Q: What does SCAN+rVV10 give for LaOsSi3 (I4mm) (under biaxial strain of -3% in the (001) plane)?
A: The electronic density of states near the Fermi level (within about 0.2 eV) is 0.356 states/eV per atom, the strain energy per atom is 25.20 meV atom⁻¹ and the mean in-plane stress (negative in compression) is -7.813 GPa.

Task: estimate the DFT-PBEsol result for BaLa2Ir (R3m).
Answer: ρ 6.612 g/cc, average nearest-neighbor distance 3.180 angstrom, lattice parameter a 4.233 angstrom, length of lattice vector c 29.49 angstrom and mean distance between the iridium site and the 6 closest atoms 2.846 angstrom

Task: estimate the DFT-PBEsol result for Ti3NbSi8 (Cm).
Answer: atomic volume 14.1 A^3/atom

Q: What does DFT-PBEsol give for Ni2AuCd (P4/mmm)?
A: The B0 is 166 GPa.

Q: What does DFT-PBEsol give for Ta4Nb3 (P6/mmm)?
A: The lowest zone-centre optic mode frequency (negative when imaginary) is 74.36 cm-1.

Task: estimate the DFT-r2SCAN result for ordered ScAgAl0.25Ga0.75 (Imm2).
Answer: electronic density of states near the Fermi level (within about 0.4 eV) 0.607 states/eV per atom and highest Gamma-point phonon wavenumber of the calculated cell 309.4 cm-1

Q: What does DFT (LDA) give for Al2RuCu (Fm-3m) (same cell size and shape as Ti2RuCu) (remark: without LO-TO splitting)?
A: The highest Γ-point phonon frequency is 291 cm-1.

Q: What does DFT-PBEsol give for AlSb (F-43m) (+2.25% shear strain between [110] and [001]) (remark: without LO-TO splitting)?
A: The highest Γ-point phonon frequency is 314 cm-1.
When unstrained AlSb (F-43m) is measured, the highest zone-centre phonon is 319 cm⁻¹ (infrared reststrahlen reflectivity).

Task: estimate the DFT-r2SCAN result for AlNiCu4 (P4/mmm).
Answer: ρ 8.044 g/cc, average nearest-neighbor distance 2.465 angstrom, lattice parameter a 2.890 angstrom, length of lattice vector c 8.400 angstrom and mean distance between the aluminum site and the 12 closest atoms 2.639 angstrom

Q: What does DFT-r2SCAN give for MgPb2SnS4 (P2/m) (-1.2% uniaxial strain along [100])?
A: The lattice parameter a is 6.947 angstrom, the lattice constant b is 4.063 angstrom, the length of lattice vector c is 7.126 angstrom, the ρ is 5.991 g/cc, the average nearest-neighbor distance is 2.796 angstrom and the shortest Mg–X distance (X in the first shell) is 2.704 angstrom.

Task: estimate the DFT-PBEsol result for PdCu4 (I4/m).
Answer: atomic volume 12.0 A^3/atom
When PdCu4 (P42/m) is measured, the volume is 12.44 Å³/atom (diffraction).

Q: What does DFT-r2SCAN give for ordered BeS0.5Se0.5 (P-4m2) (at 8 gigapascals)?
A: The ΔV/V0 is -7.546 %.

Task: estimate the DFT-PBEsol result for CuGa3As2Se2 (P-4m2) (at 3 gigapascals) (remark: without LO-TO splitting).
Answer: highest Γ-point phonon frequency 283 cm-1

Task: estimate the PET-OMat-S+D3(BJ) (machine-learned potential) result for AsNS2F6 (C2/m) (at 1 gigapascals) (remark: without LO-TO splitting).
Answer: highest Γ-point phonon frequency 1514 cm-1

Q: What does rVV10 give for hafnium molybdate (P-3m1) (under biaxial strain of -3.6% in the (0001) plane, other dimensions fixed) (remark: doubtful: it relaxed to a cell whose proportions differ from the given one's by over 8%)?
A: The strain energy per atom is 26.02 meV atom⁻¹ and the mean in-plane stress (negative in compression) is -7.781 GPa.

Q: What does DFT-r2SCAN give for PbMgSnTe3 (Imm2)?
A: The lowest zone-centre optic mode frequency (negative when imaginary) is -38.71 cm-1.

Q: What does DFT-r2SCAN give for CsCl-type RuSi (Pm-3m) (-1.2% uniaxial strain along [111])?
A: The lattice parameter a is 2.910 angstrom, the ρ is 8.703 g/cc, the average nearest-neighbor distance is 2.492 angstrom, the shortest Si–X distance (X in the first shell) is 2.492 angstrom, the first-shell Si bond distance (max.) is 2.530 angstrom and the average strain perpendicular to the loading direction is 0.449 %.
As measured, unstrained RuSi (CsCl type, Pm-3m) has a = 2.909 Å. As measured, unstrained RuSi (β, B2, Pm-3m) has a density of 8.5 g/cm³.

Q: What does DFT-HSE06 give for cobalt antimony sulfide (Pca2_1)?
A: The computed bandgap is 1.35 eV.
When CoSbS (pararammelsbergite type, Pbca) is measured, the band gap is 0.5 eV (thermal gap, from data above 600 K, resistivity vs temperature).

Task: estimate the DFT-PBEsol result for ordered LaY2Sn0.5Si0.5C (I4/mmm).
Answer: atomic volume 23.7 A^3/atom

Task: estimate the DFT-r2SCAN result for Sr6SeSTe4 (C2/m).
Answer: E_form -2.15 eV/atom

Task: estimate the r²SCAN+D3(BJ) result for RaBi2O6 (P-31m).
Answer: electron band mass 0.41 m_0

Q: What does DFT-r2SCAN give for InGaAlP3 (C2221)?
A: The direction-averaged hole mass mh (harmonic mean) is 0.274 m_0.

Q: What does HSEsol+SOC give for Ca2TaN3 (C2/c)?
A: The atomic volume is 15.0 A^3/atom.

Q: What does DFT-r2SCAN give for tetragonal yttrium niobate?
A: The E_form is -3.47 eV/atom.

Task: estimate the PET-OMat-S (machine-learned potential) result for Sc2NiBi (Amm2).
Answer: lowest zone-centre optic mode frequency (negative when imaginary) 71.27 cm-1

Task: estimate the HSE06+D3(BJ) result for skippenite (Bi2Se2Te) (at 6 gigapascals).
Answer: computed minimum direct band gap 0.887 eV
As measured, Bi2Se2Te (alloy, R-3m) at ambient pressure has a band gap of 0.25 eV (ARPES at 10-80 K).

Task: estimate the N12 result for Ta4NbMoC3 (P3m1) (remark: doubtful: the k-mesh, or the interpolation on it, may be too coarse).
Answer: electronic density of states near the Fermi level (within about 0.2 eV) 0.318 states/eV per atom

Task: estimate the rVV10 result for TiPt2S3Se3 (P3m1).
Answer: B0 46 GPa

Q: What does optPBE-vdW give for ordered In0.5Ga0.5Sn (P4/mmm) (remark: without LO-TO splitting)?
A: The highest Γ-point phonon frequency is 109 cm-1.

Q: What does DFT-r2SCAN give for Y2AlN (C2/m)?
A: The electronic density of states near the Fermi level (within about 0.4 eV) is 0.462 states/eV per atom and the highest Gamma-point phonon wavenumber of the calculated cell is 403.9 cm-1.

Q: What does DFT-PBEsol give for Hf4Au4InGa3 (P-43m)?
A: The E_form is -0.49 eV/atom.

Task: estimate the DFT-HSE06 result for Y3Au2In (P4/mmm) (under biaxial strain of -1% in the (100) plane).
Answer: computed bandgap 0.00 eV